Calculated properties

Within RS-DDH, CsLaSe2 [P-3m1] is found to have a calculated smallest direct gap of 3.669 eV.

Y6SnGeC2 [No. 225] was studied in GAM, where its lowest optical phonon at the zone centre (negative if imaginary) equals 64.22 cm⁻¹.

NaErO2 [No. 141] was studied in GGA-PBEsol, where its spin polarisation near the Fermi level equals -100 % and its largest spin moment on one atom equals 2.847 μB.

Within PET-OMat-S (machine-learned potential), Pb2CdSnS4 [No. 166] (on the lattice of Pb2CdSnSe4) (remark: without LO-TO splitting) is found to have a top optical phonon of 207 cm-1.

Within MACE-MPA-0 (machine-learned potential), Cu2ZnY2Se5 [No. 8] (on the lattice of Cu2ZnIn2Se5) is found to have a lowest optical phonon at the zone centre (negative if imaginary) of 27.73 cm⁻¹.

MgMnPt2 [Pmmm] (at 4.5 GPa) was studied in PBEsol+SOC, where its net moment equals 0.00 μB/atom.

Pb5Se7 [C2/m] was studied in LDA (remark: doubtful: it includes the strain energy of another functional's geometry), where its energy of formation equals -0.28 eV/atom.

Within GGA-PBEsol, SiC [Imm2] (+0.8% biaxial strain in the (100) plane) (remark: without LO-TO splitting) is found to have a top optical phonon of 891 cm-1. As measured, unstrained SiC (3C (zinc blende), F-43m) has a highest zone-centre phonon of 797.5 cm⁻¹ (292 K, FTIR reflectance).

TiSi4C5 [No. 82] was studied in GGA-PBEsol, where its long-wavelength refractive index (mean over directions) equals 3.143.

CCl4 [I-42m] was studied in LDA, where its volume equals 21.8 Å³/atom.

Fr2Ag3Cl5 [No. 12] was studied in TASK (remark: doubtful), where its hole mass (harmonic mean over directions) equals 4.743 m_e.

Mg5SSe4 [No. 139] (+0.75% biaxial strain in the (001) plane) was studied in CAM-B3LYP (remark: doubtful: the k-mesh, or the interpolation on it, may be too coarse), where its calculated smallest direct gap equals 6.273 eV.